{"compound": "Sc5Rh4Sn(110) slab", "space_group": "P4/mmm", "system": "4.4 Å film", "method": "r2SCAN", "surface energy [J/m2]": 1.4}
{"compound": "SrIn5", "space_group": "F-43m", "system": "substitutional Ag on the In site (Ag_In) (6-fold site), 1 in 20", "method": "HSE06", "remark": "doubtful", "substitution energy [eV]": 0.0}
{"compound": "Sc2InN3", "space_group": "I4/mmm", "method": "PET-OMat-S+D3(BJ) (machine-learned potential)", "shear modulus (Hill average) [GPa]": 126.4, "Young's modulus (Hill average) [GPa]": 310.0, "Poisson's ratio (Hill average)": 0.226, "longitudinal speed of sound in a polycrystal [km/s]": 7.837, "transverse speed of sound in a polycrystal [km/s]": 4.662, "elastic Debye temperature [K]": 676.2}
{"compound": "Pt2Al", "space_group": "Pnma", "method": "r²SCAN+rVV10", "density of states within about 0.4 eV of the Fermi level [states/eV per atom]": 0.343}
{"compound": "ZrAg5(110) slab", "space_group": "C2/m", "system": "11.0 Å film", "method": "r2SCAN", "work function [eV]": 4.1}
{"compound": "Mn3WO6", "space_group": "R-3", "method": "r2SCAN", "remark": "not the ground state; doubtful: two programs disagree under PBEsol", "median energy of the optical transitions [eV]": 5.216}
{"compound": "baria (BaO)", "space_group": "P42/mnm", "system": "substitutional Y on the Ba site (Y_Ba), 1 in 16", "method": "r2SCAN", "remark": "doubtful", "net spin moment of the cell [μB]": 0.250, "largest spin moment on one atom [μB]": 0.006}
{"compound": "CsRbAgSb", "space_group": "P21/m", "system": "neutral vacancy on the Rb sublattice (V_Rb), 32-atom cell, from the pure elements", "method": "PBEsol", "defect formation energy [eV]": 1.5}
{"compound": "Zr8CN7", "space_group": "P4/mmm", "method": "LDA", "density of states within about 0.4 eV of the Fermi level [states/eV per atom]": 0.303}
{"compound": "MgGa2Al2", "space_group": "I4/mmm", "system": "neutral vacancy on the Mg sublattice (V_Mg), 45-atom cell, from the pure elements", "method": "PET-OMat-S (machine-learned potential)", "defect formation energy [eV]": 0.4}
{"compound": "HfCuZn", "space_group": "P-6m2", "system": "(11-20) surface, 10.7 Å film", "method": "r2SCAN", "work function [eV]": 4.5}
{"compound": "Mn2Ge", "space_group": "P-62m", "system": "(10-10) surface, 11.1 Å film", "method": "r2SCAN", "net moment [μB/atom]": 2.3}
{"compound": "RuSn2", "space_group": "I4/mcm", "system": "Pd substituting for Ru, 1 in 8", "method": "PBEsol", "density of states within about 0.4 eV of the Fermi level [states/eV per atom]": 0.580}
{"compound": "Ti3VSi2Ge2", "space_group": "Pmmm", "method": "LDA", "density of states within about 0.4 eV of the Fermi level [states/eV per atom]": 0.676}
{"compound": "Na2ScSbS4", "space_group": "P2/m", "method": "r2SCAN", "volume [Å³/atom]": 21}
{"compound": "In3Al3P4As2", "space_group": "P3m1", "method": "r²SCAN+D3(BJ)", "calculated widest gap near the Fermi level [eV]": 1.416, "calculated gap between filled and empty levels [eV]": 1.416}
{"compound": "BaSiTe3", "space_group": "P-1", "method": "r2SCAN", "volume [Å³/atom]": 38}
{"compound": "Y3NiAl3Ge2", "space_group": "P-62m", "method": "r2SCAN", "volume [Å³/atom]": 19, "measured": "volume = 19.31 Å³/atom (diffraction)"}
{"compound": "V5Co", "space_group": "Cmmm", "system": "neutral C interstitial defect (C_i), 36-atom cell", "method": "r2SCAN", "largest shift of a host atom [Å]": 0.356}
{"compound": "Ge2Te3(11-20) slab", "space_group": "R-3m", "system": "6.1 Å film", "method": "PBEsol", "work function [eV]": 4.9}
{"compound": "MnSn(10-10) slab", "space_group": "P6/mmm", "system": "7.7 Å film", "method": "r2SCAN", "mean distance to the nearest neighbour [Å]": 2.681, "distance between the film's outermost nuclei [Å]": 6.590, "shortest distance between two atoms [Å]": 2.596}
{"compound": "Sc4SbTe3", "space_group": "I4/mmm", "method": "HISS", "density of states within about 0.2 eV of the Fermi level [states/eV per atom]": 0.471}
{"compound": "Ta3Nb2VN3", "space_group": "Cm", "method": "MACE-MPA-0 (machine-learned potential)", "shear modulus (Hill average) [GPa]": 102.0, "Young's modulus (Hill average) [GPa]": 272.1, "highest zone-centre vibration of the computed cell [cm⁻¹]": 565.1, "energy of mixing from TaNbN and TaVN in the Cm structure [meV/atom]": 6.928, "Poisson's ratio (Hill average)": 0.335, "longitudinal speed of sound in a polycrystal [km/s]": 5.977}
{"compound": "Si2PN", "space_group": "P2/m", "method": "HSE06", "median energy of the optical transitions [eV]": 5.702, "energy of mixing from SiN and SiP in the Pnnm structure [meV/atom]": 259.9}
{"compound": "La2Zn7Ga", "space_group": "P-4m2", "system": "neutral vacancy on the Zn sublattice (V_Zn) (site 4 of 5), 30-atom cell, from the pure elements", "method": "rev-vdW-DF2", "remark": "doubtful: it includes the strain energy of another functional's geometry", "defect formation energy [eV]": 1.2}
{"compound": "CoNi3Cu4", "space_group": "Fmm2", "method": "PBEsol+DMFT", "largest lasting moment of a d shell in the paramagnet [μB]": 1.362, "largest instantaneous moment of a d shell [μB]": 1.729, "mass enhancement of the quasiparticles": 3.534}
{"compound": "CdInPSe", "space_group": "R3m", "method": "r2SCAN", "calculated smallest direct gap [eV]": 0.939}
{"compound": "ZrTi2Ni9(0001) slab", "space_group": "R-3m", "system": "12.5 Å film", "method": "r²SCAN+SOC", "surface energy [J/m2]": 2.5}
{"compound": "Ti6C5F", "space_group": "C2/m", "method": "r2SCAN", "density of states within about 0.4 eV of the Fermi level [states/eV per atom]": 0.309}
{"compound": "MgNiSi(100) slab", "space_group": "P4/nmm", "system": "5.8 Å film", "method": "r²SCAN+rVV10", "remark": "doubtful", "density of states within about 0.2 eV of the Fermi level [states/eV per atom]": 0.460}
{"compound": "TaRh2(001) slab", "space_group": "Cmcm", "system": "7.8 Å film", "method": "LDA", "density of states within about 0.2 eV of the Fermi level [states/eV per atom]": 0.794}
{"compound": "Rh2Cd5", "space_group": "Pbam", "system": "neutral Ar interstitial defect (Ar_i), 28-atom cell, Rh-rich", "method": "r²SCAN+SOC", "remark": "doubtful: it includes the strain energy of another functional's geometry", "defect formation energy [eV]": 4.2}